## WNi2Au (P4/mmm)
MACE-MPA-0 (machine-learned potential) results
polycrystalline shear modulus in the Voigt-Reuss-Hill approximation: 65.58 GPa
Hill-averaged Young's modulus: 177.2 GPa
C11: 320.2 GPa
C12: 139.4 GPa
C13: 156.0 GPa
C33: 248.2 GPa

## monoclinic In2Te2BrI (Cm)
r2SCAN+D3(BJ) results
lowest Γ-point phonon frequency excluding acoustic modes (imaginary reported as negative): 21.10 cm⁻¹

## monoclinic Ru2PtAl3 (P2/m)
MACE-MPA-0 (machine-learned potential) results
atomic volume: 14 Å³/atom

## triclinic Ag4TeS7 (P1)
PBEsol results
remark: without LO-TO splitting
highest-frequency Γ mode without LO–TO splitting: 428 cm⁻¹

## hexagonal RuB (P63/mmc)
PBEsol results
DOS within ~0.2 eV of E_F: 0.248 states/eV per atom
mean carrier speed at the Fermi energy: 6.863 10⁵ m/s
polycrystalline shear modulus in the Voigt-Reuss-Hill approximation: 219.6 GPa
Hill-averaged Young's modulus: 539.3 GPa
energy relative to the P-6m2 phase: 77.56 meV per atom
ν_H: 0.228

## CsCl-type FeSi, -1% (111) biaxial strain
HSE06 results
calculated E_g: 0.0 eV
expt.: unstrained FeSi (ε, B20, P213): band gap = 0.06 eV

## triclinic ZnIn3PSe4 (P1)
HSE06 results
calculated E_g: 1.9 eV

## orthorhombic LaScGe2 (Amm2)
AM05 results
calculated E_g: 0.0 eV

## monoclinic Zn4SSe3 (Cm)
evGW0@r2SCAN results
calculated E_g: 3.0 eV

## tetragonal Nb6WPt (I4/mmm)
r2SCAN+D3(BJ)+SOC results
DOS within ~0.2 eV of E_F: 0.718 states/eV per atom

## orthorhombic C2GeSi5 (Pmm2)
rev-vdW-DF2 results
atomic volume: 15 Å³/atom

## Hf2Al (P63/mmc)
SevenNet-l3i5 (machine-learned potential) results
bulk modulus: 106 GPa

## rhombohedral Mg2Cd2ZnTe5 (R3m)
HLE17 results
calculated direct band gap: 1.748 eV

## trigonal Pb6SSe4Te (P3m1)
r²SCAN results
remark: doubtful
m_e*: 0.17 m_0

## SnO2 (P1)
DSH results
calculated direct band gap: 6.693 eV
expt.: SnO2 (P42/mnm): band gap = 3.6 eV (300 K, optical)

## tetragonal Ti2NbZn3 (P4/mmm)
HSE06 results
calculated E_g: 0.0 eV